First-principles data

Sc5Ag4Sn [P4/mmm] / vdW-DF3-opt2 / density of states N(E) averaged over approximately E<sub>F</sub> ± 0.4 eV 1.002 states/eV per atom
NiPt [C2/m] / r2SCAN+rVV10 / density of states N(E) averaged over approximately E<sub>F</sub> ± 0.4 eV 1.057 states/eV per atom / spin polarization around the Fermi energy -56.12 % / highest spin moment of any atom 0.939 μ_B; vs measured: Ni0.5Pt0.5 (alloy, Fm-3m): ordered moment 0.28 μB (for Ni, magnetic diffuse neutron scattering)